DFT results

Ti$_{5}$NbCo$_{4}$ (#123)
functional: BEEF-vdW
magnetic moment: 0.3 μB per atom

AgBiF$_{4}$ (110) surface (#109), film 10.8 angstroms in thickness
functional: HLE17
ionization energy: 8.9 eV

Mn$_{4}$NiAuN$_{2}$ (#187), palladium substitutional on nickel, 1 of 4 replaced
functional: HSE
M$_{tot}$ per cell: 62.06 Bohr magnetons
highest spin magnetic moment among all atomic sites: 3.737 Bohr magnetons

SnO (stannous oxide) (#29)
functional: rev-vdW-DF2
average volume per atom: 19 A^3/atom
measured: SnO (P4/nmm): volume = 17.46 Å³/atom (diffraction)

Fe$_{5}$Sn (010) surface (#12), film 8.2 angstroms in thickness
functional: HSE12s
magnetic moment: 2.6 μB per atom

CuMoO4-III (P-1), Pd substituting for Cu, 1 in 4
functional: r²SCAN
remark: not the ground state; doubtful
M$_{tot}$ per cell: 3 Bohr magnetons

V4C2Si (Cmcm), Sb substituting for Si, 1 in 6
functional: r²SCAN
unit-cell edge length a: 3.044 Å
b-axis lattice constant: 9.833 Å
unit-cell edge length c: 10.37 Å
avg. dopant–NN distance (6 neighbors): 2.589 Å
ΔV/V (per-atom volumes): 2.075 %

BaIr$_{2}$BAs (100) surface (#107), film 11.9 angstroms in thickness
functional: LDA
mean density of states in a window of roughly ±0.2 eV centred on E$_{F}$: 0.376 states/eV per atom